Computed values

With optPBE-vdW, we obtain for Cs2KRbTe4Se2 [#8] a volume of 42 Å³ per atom.
With HSE06, we obtain for Hg3Zn3Se4Te2 [#8] a volume of 28 Å³ per atom.
Calculations on Cu2AlBS4 [#5] with PET-OMAD-S (machine-learned potential) yield a volume of 16 Å³ per atom.
Calculations on 3R-molybdenum disulfide [#160] with r²SCAN+rVV10 yield a volume of 18 Å³ per atom. Experiment gives MoS2 (R3m) a volume of 17.68 Å³/atom (diffraction).
With r²SCAN+rVV10, we obtain for ordered WSe0.5Te1.5 [#26] a volume of 25 Å³ per atom.
With r²SCAN+D3(BJ)-ATM, we obtain for InAl4P5 [I-4] a volume of 21 Å³ per atom.
Calculations on In2Sn [#12] with SevenNet-0 (machine-learned potential) yield a volume of 28 Å³ per atom.
With HSE06, we obtain for AlGaSbAs [#65] a volume of 27 Å³ per atom.
With r2SCAN, we obtain for FePt4 [#166] a volume of 15 Å³ per atom.
With PET-OMAD-S (machine-learned potential), we obtain for SrAl [#166] a volume of 36 Å³ per atom.
With HSEsol, we obtain for Cm3CdO4 [Pm-3m] (remark: not the ground state) a volume of 15 Å³ per atom.
Calculations on TaV3Mo2Os2 [#224] with PBEsol yield a volume of 14 Å³ per atom.
With PET-OMAD-S (machine-learned potential), we obtain for ordered Hf1.5Zr0.5Al [#164] a volume of 20 Å³ per atom.
Calculations on Y2NiP [#38] with r2SCAN yield a volume of 20 Å³ per atom.
With r2SCAN, we obtain for Ba2NiO4 [#139] a volume of 14 Å³ per atom.
Calculations on Mn8GaGe3 [Amm2] with PBEsol yield a volume of 13 Å³ per atom.
Calculations on InGa2Al3P6 [#146] with r2SCAN yield a volume of 21 Å³ per atom.
Calculations on HfZr2SiC4 [#156] with PBEsol yield a volume of 15 Å³ per atom.
Calculations on MnCoS2 [#115] with r²SCAN+D3(BJ) yield a volume of 16 Å³ per atom.
Calculations on SnPo [#216] with LDA yield a volume of 45 Å³ per atom.
Calculations on InGaLu2O6 [C2/m] with MACE-MPA-0 (machine-learned potential) yield a volume of 11 Å³ per atom.
With PET-OMat-S (machine-learned potential), we obtain for LiSrBi [#62] a volume of 30 Å³ per atom.
With PBEsol, we obtain for SnSi4C2Ge3 [#44] a volume of 17 Å³ per atom.
Calculations on NiFe [P4/nmm] with PBEsol yield a volume of 11 Å³ per atom. Measurements on NiFe (P4/mmm) find a volume of 11.49 Å³/atom (diffraction).
Calculations on ordered Ta0.5Nb0.5Zn [#99] with PBEsol yield a volume of 16 Å³ per atom.
Calculations on LiNbSe3 [#148] with MACE-MPA-0 (machine-learned potential) yield a volume of 23 Å³ per atom.
Calculations on Li2BaSrP2 [#12] with SevenNet-0 (machine-learned potential) yield a volume of 24 Å³ per atom.
With r2SCAN, we obtain for B5N4P [#44] a volume of 7 Å³ per atom.
With MACE-MPA-0 (machine-learned potential), we obtain for Rb8Na4Bi3As [Imm2] a volume of 44 Å³ per atom.
With PBEsol, we obtain for WSiO4 [#109] a volume of 9 Å³ per atom.
With bond-order (force field), we obtain for SC16 gallium arsenide a volume of 21 Å³ per atom. In experiments on GaAs (F-43m), the volume is 22.59 Å³/atom (diffraction).
Calculations on EuZn2Ge2 [#139] with PBEsol yield a volume of 19 Å³ per atom.